First-principles data

[HISS] NiCo2Pt [P4/mmm]: lowest optical phonon frequency at Γ (imaginary shown as negative) = 149.5 cm^-1
[r2SCAN+D3(BJ)] orthorhombic SiS2 [Ibam]: average volume per atom = 24.1 A^3/atom; vs experimental value: volume 24.96 Å³/atom (diffraction)
[r2SCAN meta-GGA] tetragonal Ag2BeO4Si [I-4]: density = 5.924 g/cc, mean NN distance = 1.831 Å, cell parameter a = 4.866 Å, c = 7.502 Å, ⟨d⟩ from the Si site to its 4 NNs = 1.636 Å
[MACE-MPA-0 (machine-learned potential)] Cs2Hg3Ti2S8 [P-1]: lowest optical phonon frequency at Γ (imaginary shown as negative) = 24.44 cm^-1
[r2SCAN meta-GGA] hexagonal In3O6Sc [P-6m2]: formation energy = -2.28 eV per atom
[SOGGA11-X] hexagonal ordered NaSe0.5S0.5 [P6_3mc]: NaSe–NaS mixing energy (P63/mmc endmembers as reference) = 13.03 meV atom⁻¹
[HSE06 hybrid DFT] Rb3Bi3Te2SSe3 [Cm]: lowest optical phonon frequency at Γ (imaginary shown as negative) = 28.79 cm^-1
[DFT-LDA] rhombohedral ordered Ga0.75Al0.25P0.5As0.5 [R3m], +1% biaxial strain in the (11-20) plane: average volume per atom = 21.3 A^3/atom